Simulation summary

| Compound | Space group | Case | Functional | Computed band gap [eV] | measured |
|---|---|---|---|---|---|
| Pb₇Bi₄Se₁₃ | C2/m | r2SCAN+rVV10 optimized structure | LC-ωPBE | 4.67 | band gap = 0.29 eV (monoclinic) |
| Ba₂GdInSe₅ | Cmc2₁ | r2SCAN+rVV10 optimized structure | HISS | 2.36 | band gap = 2.24 eV (diffuse reflectance) |
| Ag₂MoO₄ | Fd3̄m | - | optB88-vdW | 1.94 | optical gap = 3.38 eV (the highest of five samples, the lowest being 3.30 eV, at an unstated temperature, by diffuse reflectance, on a powder) |
| Cs2SnP2Se6 | P21/c | - | PBE0 | 3.52 | band gap = 2.06 eV (monoclinic) |